How well do first-principles methods describe LiGaGeO4 (R-3)?

### Volume
| source | value | notes |
|---|---|---|
| DFT-r2SCAN | 12.42 Å³/atom | calculated |
| expt. | 12.41 Å³/atom | diffraction |